1. Ge4SnSe3Te2 in #160: hybrid DFT (HSE06) calculated smallest direct gap 0.858 eV
2. Ba3Ca4O7 (barium calcium oxide) in #71: DSH calculated smallest direct gap 5.335 eV
3. In3Ga3Al2Sb8 in R3m: HISS+SOC calculated smallest direct gap 0.391 eV
4. Mg3ZnO2S2 in #5: DFT-LDA calculated smallest direct gap 2.176 eV
5. CuInGeS4 in #82, biaxial ε∥ = +2%, (100) plane: DD-RSH-CAM calculated smallest direct gap 2.825 eV
6. Cd4HgTe5 in R3m, +3% shear strain between [11-20] and [0001]: DFT (PBEsol) calculated smallest direct gap 0.172 eV [experimental value: unstrained Cd4HgTe5 (alloy, F-43m): band gap 1.05 eV (300 K, optical transmission)]
7. ordered Cs0.5Rb0.5Te in #26: LMBJ calculated smallest direct gap 1.675 eV
8. Be3ZnSeTe3 in #6, biaxial ε∥ = +2%, (100) plane: HISS+SOC calculated smallest direct gap 2.321 eV, energy relative to the unstrained cell 7.808 meV/atom, mean in-plane stress, positive in tension 2.696 GPa
9. AcHgO6I in P312: SCAN+rVV10 calculated smallest direct gap 1.961 eV
10. NaO2Cl in #15, +1% axial strain along [001] at fixed cross-section: AK13 calculated smallest direct gap 3.578 eV
11. RhGaS in Pmn21: HISS calculated smallest direct gap 1.250 eV
12. K2PtS2 (potassium platinum sulfide) in #71, biaxial ε∥ = +2%, (010) plane: hybrid DFT (HSE06) calculated smallest direct gap 3.017 eV
13. ZrSn2S5Se in #156, lattice fixed to that of TiSn2S5Se: DFT-LDA (remark: doubtful: the gap is so narrow that the bands may be crossed or inverted) calculated smallest direct gap 1.004 eV
14. magnesium boron nitride (Mg3BN3) in #194, pressurized to 4 GPa: DFT (PBEsol) calculated smallest direct gap 1.321 eV
15. Al2NP in #156, biaxial ε∥ = -0.8%, (11-20) plane: HSEsol calculated smallest direct gap 0.260 eV, energy relative to the unstrained cell 1.912 meV/atom, mean in-plane stress, positive in tension -2.408 GPa
16. MgInBr2Cl in P4/mmm, +1% uniaxial strain along [110]: LDA (VWN) calculated smallest direct gap 2.659 eV
17. CdInGaSe2Te2 in C2, +2.4% uniaxial strain along [001], other dimensions held: r2SCAN+SOC calculated smallest direct gap 1.208 eV
18. AgCuHgSnS4 in I-4, +0.5% biaxial strain in the (100) plane: hybrid DFT (HSE06) calculated smallest direct gap 0.817 eV, energy relative to the unstrained cell 0.205 meV/atom, mean in-plane stress, positive in tension 0.306 GPa
19. CsRbTeF6 in #143: hybrid DFT (HSE06) calculated smallest direct gap 6.236 eV
20. RbHS in Cmcm, +2% biaxial strain in the (001) plane: hybrid DFT (HSE06) calculated smallest direct gap 4.184 eV
21. MgZnSe2 in R3m, -2.4% biaxial strain in the (0001) plane: RS-DDH calculated smallest direct gap 2.955 eV
22. ScInSb2S6 in R3m, +3% biaxial strain in the (0001) plane, other dimensions held: optB88-vdW calculated smallest direct gap 0.818 eV
23. HgSb2Se2Cl2 in #12, biaxial ε∥ = +2.4%, (001) plane: DFT (r2SCAN) calculated smallest direct gap 1.258 eV
24. Pb4Sn2SeTe5 in #156: hybrid DFT (HSE06) calculated smallest direct gap 0.767 eV
25. MgZn3Se3Te in Amm2, -1.5% biaxial strain in the (001) plane: DFT (PBEsol) calculated smallest direct gap 1.096 eV
26. SrYAgSe3 (strontium yttrium silver selenide) in #63: hybrid DFT (HSE06) calculated smallest direct gap 2.397 eV
27. CuAgZnSiSTe3 in #1, biaxial ε∥ = +1.6%, (001) plane: DFT-LDA (remark: doubtful: the gap is so narrow that the bands may be crossed or inverted) calculated smallest direct gap 0.098 eV
28. Ga2AlAs3 (gallium aluminum arsenide) in #20: GW (G0W0@r2SCAN) calculated smallest direct gap 1.950 eV
29. Cd2YBiO6 (cadmium yttrium bismuth oxide) in #146: M05-2X calculated smallest direct gap 5.885 eV
30. Ag3AuTe2 (silver gold telluride) in #155: hybrid DFT (HSE06) calculated smallest direct gap 1.769 eV [experimental value: Ag3AuTe2 (cubic petzite, I4132): band gap 0.58 eV (powder, 300 K, UV-Vis-NIR diffuse reflectance)]
31. Cd2Mg2SeTe3 in #156, shear strain of +4.5% between the [1-100] and [11-20] directions: hybrid DFT (HSE06) calculated smallest direct gap 1.908 eV
32. potassium hexafluorozirconate (K2ZrF6) in #162: GW (G0W0@r2SCAN) calculated smallest direct gap 11.24 eV